First-principles data

At the DFT-r2SCAN level, orthorhombic Cu3YBa2O7 shows a lattice constant a of 3.820 Å, a lattice constant b of 3.868 Å and a lattice constant c of 11.638 Å. Measurements on Cu3YBa2O7 (Pmmm) find a = 3.813, b = 3.881, c = 11.63 Å (diffraction, on the paper's own axes).

At the rev-vdW-DF2 level, Cu3SbSe4 (No. 121) shows an isotropic shear modulus of 19.1 GPa, an isotropic Young's modulus of 51.9 GPa, an isotropic Poisson's ratio of 0.360, an elastic constant C11 of 78.6 GPa, an elastic constant C12 of 54.0 GPa and an elastic constant C13 of 53.4 GPa. In the lab, Cu3SbSe4 (I-42m) shows a shear modulus of 19 GPa (298 K), a Young's modulus of 53 GPa (298 K) and a Poisson's ratio of 0.3 (polycrystal, 96.6% dense, 295 K, from measured sound velocities).

According to vdW-DF2, tetragonal Ni3P has a spin moment of Ni of 0.00 μB.

At the optB86b-vdW level, body-centered cubic Ta shows an elastic constant C33 of 277 GPa, an elastic constant C44 of 72.6 GPa and an elastic constant C66 of 72.6 GPa. As measured, it has a C44 of 82 GPa (single crystal, 300 K).

According to DFT-PBEsol, antifluorite Be2B has a lattice constant a of 4.553 Å. Experimentally, it has a = 4.67 Å (cubic).

At the vdW-DF2 level, B1 KBr shows an isotropic shear modulus of 8.62 GPa, an isotropic Young's modulus of 21.9 GPa, an isotropic Poisson's ratio of 0.273, an elastic constant C11 of 39.5 GPa, an elastic constant C12 of 4.4 GPa and an elastic constant C13 of 4.4 GPa. In the lab, it shows a shear modulus of 7.94 GPa (rock salt, 293 K, Hill average of single-crystal constants, resonance), a Young's modulus of 27 GPa, a Poisson's ratio of 0.283 (rock salt, 298 K, Hill average of single-crystal constants, ultrasonic pulse), a C11 of 34.68 GPa (NaCl type, single crystal, 298 K, adiabatic) and a C12 of 5.8 GPa (adiabatic).

At the DFT-PBEsol level, BaNd2CuO5 (P4/mbm) shows a lattice constant a of 6.670 Å and a lattice constant c of 5.785 Å. As measured, BaNd2CuO5 (P4/mbm) has a = 6.695, c = 5.819 Å (diffraction).

At the r2SCAN+rVV10, corrected for spin-orbit coupling level, chalcopyrite InLiTe2 shows a formation energy of -0.74 eV/atom.

According to revPBE, Ga2SrS4 (No. 70) has a static dielectric constant of 10.1. In the lab, it shows a static permittivity of 14 (orthorhombic).

At the DFT (LDA) level, Ni3Ce7 (No. 186) (remark: it relaxed far from the starting structure) shows a net magnetic moment of 0.00 μB/atom.

According to r2SCAN+D3, Ta2ZnO6 (No. 136) has an electronic permittivity of 5.10.

At the PET-OMat (a learned potential that was trained on PBE), at its own relaxed structure and not DFT's level, L12 Pt3Sc (No. 221) shows a formation energy of -1.05 eV/atom. In the lab, it shows a formation enthalpy of -380 kJ/mol.

According to BLYP, YK3F6 (No. 14) (remark: without LO-TO splitting) has a highest zone-center phonon frequency of 436 cm-1.

At the mTASK level, CoTiO3 (R-3) (on the r2SCAN+U structure) shows a calculated band gap of 2.15 eV. When it is measured, the band gap is 2.36 eV (powder, UV-vis absorption).

According to r2SCANh, ZnDyCsTe3 (No. 63) has a volume of 36.7 Å³/atom. As measured, it has a volume of 35.46 Å³/atom (153 K, diffraction).

According to DFT-r2SCAN, rock-salt NiO has a volume of 9.0 Å³/atom. As measured, it has a volume of 9.12 Å³/atom (diffraction).

At the DD-r2SCANH with spin-orbit coupling level, LiNbO3-type TaLiO3 (with r2SCAN cell and atomic positions) shows a calculated least direct gap of 6.12 eV. As measured, TaLiO3 (R3c) has a smallest direct gap of 4.9 eV (298 K).

At the r2SCAN+D4 level, rutile-type NiF2 shows an elastic constant C33 of 226 GPa, an elastic constant C44 of 44.5 GPa and an elastic constant C66 of 106 GPa. Measurements on NiF2 (P42/mnm) find a C33 of 220.8 GPa (300 K, ultrasonic pulse superposition), a C44 of 46.5 GPa (300 K, ultrasonic pulse superposition) and a C66 of 99.4 GPa (300 K, ultrasonic pulse superposition).

According to HSEsol, chalcopyrite InCuS2 (No. 122) has a formation energy of -0.65 eV/atom. In experiments on it, the formation enthalpy is -221.7 kJ/mol, or -0.5744 eV/atom.

At the RPBE level, shandite-type Sn2Co3S2 shows a lattice constant a of 5.444 Å and a lattice constant c of 13.290 Å. As measured, it has a = 5.37, c = 13.193 Å (295 K, powder neutron diffraction).

According to HSEsol, CsCl-type ZnTm has a formation energy of -0.38 eV/atom.

At the BEEF-vdW level, NiSO4·H2O (C2/c) shows a formation energy of -1.08 eV/atom.

According to LAK, CuAl2-type Fe2B has a volume of 9.6 Å³/atom. Experiment gives it a volume of 9.24 Å³/atom (diffraction).

At the GLLB-SC level, SrLiBO3 (No. 14) (with r2SCAN cell and atomic positions) shows a calculated least direct gap of 8.53 eV.

According to DFT (LDA), Eu3Sb4S9 (No. 62) has a calculated band gap of 0.00 eV.

At the r2SCAN+D3 level, rock-salt MnS (remark: D3 may have made this false) shows a formation energy of -1.16 eV/atom. In experiments on MnS (Fm-3m), the formation enthalpy is -204.2 kJ/mol (298 K).

At the DFT-PBEsol level, MnB4 (No. 14) shows a spin moment of Mn of 0.00 μB.

According to DFT-PBEsol, spinel Fe2MnO4 (No. 227) has a net magnetic moment of 0.71 μB/atom. In the lab, Fe2MnO4 (Fd-3m) shows a saturation moment per atom of 0.714 μB (spinel).

At the revPBE level, rutile CrO2 shows a spin moment of Cr of 1.79 μB.

According to DFT-r2SCAN, iron pyrite (FeS2) has a lattice constant a of 5.403 Å. As measured, FeS2 (Pa-3) has a = 5.42 Å (C2 (pyrite type), diffraction).

At the DFT-PBEsol level, PbCl2-type ThS2 (Pnma) shows a formation energy of -2.06 eV/atom. As measured, it has a formation enthalpy of -627.6 kJ/mol, or -2.168 eV/atom (orthorhombic, 298 K).

At the rVV10 level, CuH (No. 186) shows a volume of 8.3 Å³/atom. As measured, CuH (P63mc) has a volume of 8.36 Å³/atom (diffraction).